Calculated properties

Within HSE, Ca4SrTe5 (calcium strontium telluride) (space group #166) is found to have a theoretical VBM–CBM gap of 2.3 eV.
Within LAK, Tl2NbSCl5 (space group I4mm) is found to have a theoretical VBM–CBM gap of 2.3 eV.
AuCuO (gold copper oxide) (space group #11) ((100) in-plane biaxial strain of +0.5%) was studied in HSE, where its theoretical VBM–CBM gap equals 1.5 eV.
Within HSE, In4SiO8 (space group #12) (in the Y4SiO8 lattice) is found to have a theoretical VBM–CBM gap of 2.4 eV.
HfVSe2Te2 (space group P3m1) (at 1.5 GPa) was studied in rev-vdW-DF2, where its theoretical VBM–CBM gap equals 0.0 eV.
Within HSE06+D3(BJ), Ge3TeSSe4 (space group #156) is found to have a theoretical VBM–CBM gap of 0.0 eV.
Within GGA-PBEsol, V2WMn2 intermetallic (space group #166) (in the V2WMo2 lattice) (remark: doubtful) is found to have a theoretical VBM–CBM gap of 0.0 eV.
SnCa4GeS6 (space group #12) was studied in GGA-PBEsol, where its theoretical VBM–CBM gap equals 1.4 eV.
C2H8ClN5O (space group #2) (-4.5% uniaxial deformation along [001]) was studied in LDA, where its theoretical VBM–CBM gap equals 4.4 eV.
ZnLiAgGeTe4 (space group #82) was studied in HSE, where its theoretical VBM–CBM gap equals 0.8 eV.
Within WC, Tl4Sc2InLuSe8 (space group #12) (at a pressure of 0.5 GPa) is found to have a theoretical VBM–CBM gap of 0.0 eV.
Within HSE06+D3(BJ), rhombohedral In2ZnS4 (space group #160) is found to have a theoretical VBM–CBM gap of 1.2 eV. In experiments on In2ZnS4 (R3m), the band gap is 2.86 eV (single crystal, optical absorption at room temperature).
Within r2SCAN+rVV10, YReCo4 intermetallic (space group #216) is found to have a theoretical VBM–CBM gap of 0.0 eV.
InAl6P7 (indium aluminum phosphide) (space group #160) (+2% uniaxial deformation along [11-20]) was studied in r²SCAN, where its theoretical VBM–CBM gap equals 1.2 eV.
Within HSE, Ag2SiO3 (space group P212121) (-1.6% uniaxial strain along [010]) is found to have a theoretical VBM–CBM gap of 2.0 eV.
La6As3PSe2 (space group C2/m) was studied in HSE, where its theoretical VBM–CBM gap equals 0.0 eV.
Sc5PSe4 (space group #87) (at a pressure of 2 GPa) was studied in HSE, where its theoretical VBM–CBM gap equals 0.0 eV.
Within DD-RSH-CAM, Zn4CdS2Se3 (space group #44) ((100) in-plane biaxial strain of -3%) is found to have a theoretical VBM–CBM gap of 3.0 eV.
Within HSE, Sr6AsP2At3 (space group #12) is found to have a theoretical VBM–CBM gap of 2.2 eV.
Within HISS, Fe7Ni2 (space group P-3m1) (+3.6% biaxial strain in the (0001) plane) is found to have a theoretical VBM–CBM gap of 0.0 eV.
Within rVV10, Ta2NbW2V4 intermetallic (space group #12) is found to have a theoretical VBM–CBM gap of 0.0 eV.
PbSi5Ge6 (space group #156) (at a pressure of 1 GPa) was studied in r²SCAN, where its theoretical VBM–CBM gap equals 0.0 eV.
Within HSE, TaZrSe2 (tantalum zirconium selenide) (space group #194) is found to have a theoretical VBM–CBM gap of 0.0 eV.
A two-dimensional (2D) nanosheet of InC12 (indium carbide) was studied in r²SCAN, where its theoretical VBM–CBM gap equals 0.0 eV.